First-principles data

With GGA-PBEsol, we obtain for alpha-AgGaO2 (R-3m) (+2% uniaxial strain along [11-20]) an average volume per atom of 12.0 Å^3/atom. When unstrained AgGaO2 (Pna21) is measured, the volume is 13.59 Å³/atom (293 K, diffraction).
With r²SCAN, we obtain for trigonal Pb₂Be₂SSe₃ (#156) an average volume per atom of 25.0 Å^3/atom.
With SevenNet-l3i5 (machine-learned potential), we obtain for monoclinic HfTi₂O₆ (#5) an average volume per atom of 13.0 Å^3/atom.
With GGA-PBEsol, we obtain for trigonal RbCsPdC₂ (#156) an average volume per atom of 27.0 Å^3/atom.
Calculations on monoclinic MgCd₂HgSSe₃ (#6) with SG4 yield an average volume per atom of 26.9 Å^3/atom.
With r²SCAN, we obtain for RbKLiTiOF5 (Imm2) an average volume per atom of 13.4 Å^3/atom.
Calculations on monoclinic Hf₂Zr₂SeS₄Te₃ (#6) with r2SCAN+D3(BJ) yield an average volume per atom of 26.3 Å^3/atom.
Calculations on cubic LiYRhSb (#216) with GGA-PBEsol yield an average volume per atom of 17.6 Å^3/atom.
With HSE, we obtain for AlB2-type chromium diboride an average volume per atom of 7.9 Å^3/atom. In experiments on it, the volume is 7.82 Å³/atom (diffraction).
Calculations on orthorhombic NbV₃Ni₈ (#71) (+1% (001) biaxial strain) with GGA-PBEsol yield an average volume per atom of 11.8 Å^3/atom.
With r²SCAN, we obtain for triclinic Ag₂AlInSeS₃ (#1) an average volume per atom of 23.7 Å^3/atom.
Calculations on monoclinic SnSTe (#12) (-1.6% (100) biaxial strain) with rev-vdW-DF2 yield an average volume per atom of 29.2 Å^3/atom.
Calculations on orthorhombic ordered Ba₀.₅Sr₀.₅O₂ (#65) (+1% (100) biaxial strain) with r²SCAN yield an average volume per atom of 15.6 Å^3/atom.
Calculations on Al3Ga5P3As4Sb (Pm) with GGA-PBEsol yield an average volume per atom of 22.5 Å^3/atom.
With r²SCAN, we obtain for tetragonal Ba₂HFI₂ (#115) (under uniaxial strain of +1.6% in the [110] direction) an average volume per atom of 29.3 Å^3/atom.
Calculations on tetragonal Zr₂AgZn (#123) with rev-vdW-DF2 yield an average volume per atom of 18.9 Å^3/atom.
Calculations on tetragonal La₃Zn₂Ga (#123) (+1.5% (100) biaxial strain) with BLYP yield an average volume per atom of 28.8 Å^3/atom.
With MACE-MPA-0 (machine-learned potential), we obtain for tetragonal CdZn₂STe₂ (#119) (under uniaxial strain of -1.5% in the [001] direction) an average volume per atom of 28.5 Å^3/atom.
Calculations on orthorhombic Ca₂Pd₄SiGeAs₂ (#38) with r2SCAN-L yield an average volume per atom of 18.7 Å^3/atom.
With GAM, we obtain for orthorhombic TiWRuAl₃ (#38) an average volume per atom of 14.7 Å^3/atom.
Calculations on Ag5BrI4 (I4/mmm) (-2% biaxial strain in the (110) plane) with r²SCAN yield an average volume per atom of 27.4 Å^3/atom.
Calculations on rhombohedral MgHg₆Te₇ (#160) (under uniaxial strain of -0.8% in the [0001] direction) with GGA-PBEsol yield an average volume per atom of 34.2 Å^3/atom.
Calculations on monoclinic TiZr₂S₆ (#12) with vdW-DF2 yield an average volume per atom of 23.7 Å^3/atom.
Calculations on rhombohedral TaNbCuAl₃ (#160) (under uniaxial strain of +2% in the [11̄00] direction) with HISS yield an average volume per atom of 15.0 Å^3/atom.